Simulation summary

Tl3HSe2O8 (Cm) | DFT (r2SCAN) | atomic volume 16.8 Å³ per atom
NaCeAgSe3 (P21/m) | r²SCAN+rVV10 | atomic volume 25.5 Å³ per atom
C6H6O2S (P21/c) | r²SCAN+rVV10 | atomic volume 10.0 Å³ per atom; vs measured: volume = 10.35 Å³/atom (100 K, diffraction)
C30H32N2 (P-1) | r²SCAN+rVV10 | atomic volume 8.9 Å³ per atom
UCaLi2Te4 (P2/m) | r²SCAN+rVV10 | atomic volume 29.1 Å³ per atom
RhNi4Mo (F-43m) | DFT (r2SCAN) | atomic volume 11.7 Å³ per atom
Ga3Cu4Y2Ge (P-4m2) | DFT (r2SCAN) | atomic volume 16.8 Å³ per atom
Y3Ni2In4 (P-6) | DFT (r2SCAN) | atomic volume 21.6 Å³ per atom